Computed values

* In3GaAl2N6 (space group P3m1), +2.4% biaxial strain in the (0001) plane: DD-r²SCANH theoretical smallest direct gap 1.998 eV
* I6 In1 K2 Tl1 (space group No. 146): hybrid DFT (HSE06) theoretical smallest direct gap 2.401 eV
* Ba2 S4 Sn1 (space group No. 40): DD-r²SCANH theoretical smallest direct gap 4.339 eV
* KSe (space group P-6m2), on the lattice of RbSe: DFT-PBEsol theoretical smallest direct gap 1.151 eV
* monoclinic copper germanium sulphide (space group No. 9), +0.5% (010) biaxial strain: hybrid DFT (HSE06) theoretical smallest direct gap 1.316 eV, energy relative to the unstrained cell 0.420 meV/atom, mean in-plane stress, positive in tension 0.723 GPa; vs measured: unstrained Cu2GeS3 (Cc): band gap 1.59 eV (exciton photoluminescence)
* Al6 As2 P1 Sb3 (space group No. 156), (0001) biaxial strain, ε∥ = +1.5%, ε⊥ = 0: M05 theoretical smallest direct gap 1.503 eV
* Hg2Br3I (space group Cm), at 2 GPa: DD-r²SCANH theoretical smallest direct gap 3.156 eV
* Cd1 Pb2 Sn1 Te4 (space group No. 160), uniaxial ε_[0001] = +2%, ε⊥ = 0: HISS theoretical smallest direct gap 1.337 eV, energy relative to the unstrained cell 1.030 meV/atom, uniaxial stress, positive in tension 0.494 GPa
* Al1 B1 N2 (space group No. 6): GLLB-SC theoretical smallest direct gap 4.772 eV
* ordered In₀.₅Ga₀.₅Te₀.₅S₂.₅ (space group No. 1): DD-RSH-CAM+SOC theoretical smallest direct gap 3.140 eV
* tetragonal barium molybdate(VI), +1.5% (001) biaxial strain: DFT-PBEsol theoretical smallest direct gap 4.014 eV; vs measured: unstrained BaMoO4 (scheelite, I41/a): optical gap 4.47 eV (powder, ball-milled 30 min at 850 rpm, crystallite size 27 nm, UV-Vis absorption)
* K2 O5 P2 S1 (space group No. 44): hybrid DFT (HSE06) theoretical smallest direct gap 5.480 eV